DFT results

At the r²SCAN level, Os35YTb18Si36 [C2] shows a ΔHf of -0.8 eV per atom. At the r²SCAN level, Ni4Ga3Si [Im-3m] shows a ΔHf of -0.3 eV per atom. As measured, FeCo2Si (Fm-3m) has a formation enthalpy of -154 kJ/mol (powder, 298 K, high-temperature direct synthesis calorimetry). According to r²SCAN, Heusler FeCo2Si has a ΔHf of -0.4 eV per atom. At the r²SCAN level, tetragonal NbDyO4 shows a ΔHf of -3.5 eV per atom. According to r²SCAN, Pd3Se [Cmcm] has a ΔHf of -0.2 eV per atom. At the HSE level, V2U2O11 [P21/c] shows a ΔHf of -2.9 eV per atom. At the r2SCAN+rVV10 level, BeSiAs2 [Pna21] shows a ΔHf of -0.3 eV per atom. At the B3LYP level, Al7InZn16Cu8S32 [I-42m] shows a ΔHf of -1.0 eV per atom. According to HSE, Tl8TeS7O24F8 [Cm] has a ΔHf of -1.4 eV per atom. At the HSEsol level, Cd8Si8Sb15As [C2] shows a ΔHf of 0.0 eV per atom. According to r²SCAN, Zr12Zn12P [F-43m] (no spin) has a ΔHf of -0.4 eV per atom. Measurements on HfB (phase not stated) find a formation enthalpy of -47 kcal/mol (298 K). According to r²SCAN, B27 HfB has a ΔHf of -0.8 eV per atom. According to r²SCAN, Rh14Ca5B10 [Fmmm] has a ΔHf of -0.7 eV per atom. At the GGA-PBEsol level, Al72RhLa23 [P-6m2] shows a ΔHf of -0.4 eV per atom. According to r²SCAN, Ir2Ba4O9 [P321] has a ΔHf of -2.1 eV per atom. At the r²SCAN level, Al13Ag2 [P-3m1] shows a ΔHf of 0.0 eV per atom. According to r2SCAN+rVV10, defect chalcopyrite In2HgTe4 has a ΔHf of -0.4 eV per atom. At the r2SCAN+rVV10 level, In3AlAs4 [P-43m] shows a ΔHf of -0.4 eV per atom. At the r²SCAN level, AgNi2La2 [Cmmm] shows a ΔHf of -0.3 eV per atom. In experiments on NaH (Fm-3m), the formation enthalpy is -56 kJ/mol (298 K, calorimetry). At the r²SCAN level, B1 NaH shows a ΔHf of -0.3 eV per atom. In the lab, TaAl3 (I4/mmm) shows a formation enthalpy of -95.3 kJ/mol (298 K, Knudsen effusion mass spectrometry). According to r²SCAN, TaAl3 [C2/m] has a ΔHf of 0.0 eV per atom. Experimentally, ZnAg (Pm-3m) has a formation enthalpy of -13 kJ/mol. At the r²SCAN level, CsCl-type ZnAg shows a ΔHf of 0.0 eV per atom. At the r2SCAN+rVV10 level, In5CuTe8 [P-42m] shows a ΔHf of -0.4 eV per atom. According to r2SCAN+U, GeVO2 [C2/m] has a ΔHf of -1.8 eV per atom. At the r²SCAN level, Zn6Hf6N [Fd-3m] shows a ΔHf of -0.6 eV per atom. According to r²SCAN, CoFe15P64 [C2] has a ΔHf of -0.3 eV per atom. At the r2SCAN+U level, LiMn(CO3)2 [P-1] shows a ΔHf of -1.8 eV per atom. Measurements on HfO2 (P21/c) find a formation enthalpy of -1145 kJ/mol (298 K, Barin thermochemical tables). At the LDA level, monoclinic HfO2 [P21/c] shows a ΔHf of -3.9 eV per atom. According to r²SCAN, MnFe2Co [I4/mmm] has a ΔHf of 0.0 eV per atom. At the r²SCAN level, Sc2Pt4Al3 [Cmce] shows a ΔHf of -1.2 eV per atom. At the r²SCAN level, arsenopyrite-type RuSbTe shows a ΔHf of -0.4 eV per atom. At the r2SCAN+rVV10 level, HgSrSb [C2/m] shows a ΔHf of -0.8 eV per atom.